Simulation summary

At the WC level, GaAl3O6 (R-3) shows a calculated E$_{gap}$ of 4.65 eV. Experimentally, GaAl3O6 (alloy, R-3c) has a band gap of 7.88 eV (film, XPS energy-loss onset).
According to MACE-MPA-0 (machine-learned potential), AuLi$_3$B$_4$C$_4$ (P2/m, #10) has a formation energy per atom of -0.25 eV atom⁻¹.
At the GGA-PBE level, LiMg6GaO8 (P4/mmm) (-2% uniaxial strain along [110]) shows a volume per atom of 9.4 Å³ per atom.
At the GGA-PBE level, Li7Ag2N3 (R-3m) shows a compression modulus of 63 GPa.
According to MACE-MPA-0 (machine-learned potential), PtNi (Pm-3m, #221) has a relative energy E$_{rel}$ (reference: P2 structure) of 50.99 meV atom⁻¹.
At the MACE-MPA-0 (machine-learned potential) level, MgCdSn2O6 (R3) (remark: without LO-TO splitting) shows an ω$_{max}$(Γ) of 601 cm^-1.
According to GGA-PBE, AlScN$_2$ (P3m1, #156) (at a pressure of 10 GPa) has a harmonic mean of the directional hole effective masses of 0.408 m₀.
At the rev-vdW-DF2 level, Cd2SSe (R-3m) (remark: doubtful) shows an average DOS within approximately ±0.2 eV of the Fermi level of 0.127 states/eV per atom.
According to MACE-MPA-0 (machine-learned potential), Al$_4$CuCdO$_8$ (F-43m, #216) has a volume per atom of 10.3 Å³ per atom.
According to MACE-MPA-0 (machine-learned potential), NbTaAgLiO$_6$ (R3, #146) has a formation energy per atom of -2.39 eV atom⁻¹.
At the PBEsol+D3(BJ) level, MgSnO2 (P4mm) shows a calculated E$_{gap}$ of 1.41 eV.
At the AM05 level, Ga$_4$Pb (P4/nbm, #125) shows a volume per atom of 21.4 Å³ per atom.
At the PET-OMAD-S (machine-learned potential) level, SnSi5Ge6 (Cm) (-1.2% uniaxial strain along [100]) shows a total energy per atom referenced to zero strain of 1.292 meV atom⁻¹ and an axial stress under uniaxial loading (tensile positive) of -1.494 GPa.
At the DFT-LDA level, ZrGeSi$_2$O$_8$ (P2/m, #10) (biaxial ε$_∥$ = -1%, (100) plane) shows an electron effective mass m* of 0.69 m₀.
According to PBE+SOC, NiCu (P-6m2) (remark: doubtful) has a magnetic moment per atom of 0.00 μB per atom.
At the PET-OMat-S+D3(BJ) (machine-learned potential) level, AlYN$_2$ (P3m1, #156) shows a frequency of the lowest Γ-point optical mode (negative values denote imaginary frequencies) of 160.6 cm^-1.
According to HSE06@PBE, CaAl2HfO6 (P4/mmm) has a calculated E$_{gap}$ of 4.00 eV.
According to GGA-PBEsol, SnSi2O6 (C2) (-2.25% biaxial strain in the (001) plane) has an electron effective mass m* of 0.55 m₀.
At the GW (G0W0@PBE) level, A-type La$_2$O$_3$ (biaxial ε$_∥$ = +2%, (0001) plane) shows a calculated E$_{gap}$ of 4.93 eV. In experiments on unstrained La2O3 (P-3m1), the band gap is 5.4 eV (single crystal, optical absorption edge).
At the SCAN level, L12 Ni3Ge (Pm-3m) (at 6 GPa) shows an average Fermi velocity of 1.710 10⁵ m/s.
According to SevenNet-l3i5 (machine-learned potential), PdPtGeSi (Pm, #6) has a frequency of the lowest Γ-point optical mode (negative values denote imaginary frequencies) of 35.20 cm^-1.
According to PBE0+D3(BJ), Zn$_6$S$_4$SeTe (P3m1, #156) has a calculated E$_{gap}$ of 1.88 eV.
According to PBE+D3(BJ), W4SSe7 (P3m1) (-1.2% biaxial strain in the (0001) plane) has a harmonic mean of the directional hole effective masses of 1.075 m₀, a total energy per atom referenced to zero strain of 4.484 meV atom⁻¹ and an average in-plane normal stress (+ tensile, − compressive) of -3.040 GPa.
According to r²SCAN, MnGe2Cr2O6 (Pnnm) has a magnetic moment per atom of 0.27 μB per atom.
According to rSCAN, a two-dimensional structure of Zr$_3$S$_4$Se$_2$ has an E$_{vac}$ − E$_{CBM}$ of 5.28 eV.
At the PET-MAD-S 1.6 (machine-learned potential) level, rock-salt TiN (Fm-3m) (+1.5% uniaxial strain along [111]) (remark: without LO-TO splitting) shows an ω$_{max}$(Γ) of 526 cm^-1.
At the GGA-PBE level, B2 MoW (Pm-3m, #221) shows a crystal density of 14.54 g/cm^3, a mean NN distance of 2.748 Å, a cell length a of 3.173 Å and a shortest W–X distance (X any atom) of 2.748 Å.
At the GGA-PBEsol level, HfSiO$_4$ (Cmmm, #65) (shear strain of +1.5% between the [010] and [100] directions) shows a harmonic mean of the directional hole effective masses of 1.667 m₀, a total energy per atom referenced to zero strain of 0.492 meV atom⁻¹ and a shearing stress (τ) of 1.032 GPa.
According to PET-OMAD-S (machine-learned potential), Zr$_5$SiN$_8$ (F-43m, #216) has a compression modulus of 220 GPa.
According to GGA-PBEsol, BaNaF$_3$ (Pm-3m, #221) has a volume per atom of 14.9 Å³ per atom.
At the PBE+D3(BJ) level, Al$_2$Tl$_2$SSe$_3$ (P3m1, #156) (ε = -2.4% along [1-100], all other strain components zero) shows a mean NN distance of 2.537 Å, a smallest first-neighbour distance of aluminum of 2.452 Å and a distance from aluminum to the furthest atom in its first coordination sphere of 2.634 Å.
At the GGA-PBEsol level, bromargyrite (AgBr) shows a G$_H$ of 10.59 GPa, a polycrystalline Young's modulus (Hill) of 29.78 GPa, an elastic modulus C$_{11}$ of 78.25 GPa, an elastic modulus C$_{12}$ of 39.74 GPa and an elastic modulus C$_{44}$ of 6.94 GPa. When it is measured, the shear modulus is 8.8 GPa, the Young's modulus is 24.7 GPa, the C11 is 56.3 GPa (rock-salt, single crystal, 300 K), the C12 is 33 GPa (single crystal, 293 K, ultrasonic) and the C44 is 7.2 GPa (300 K).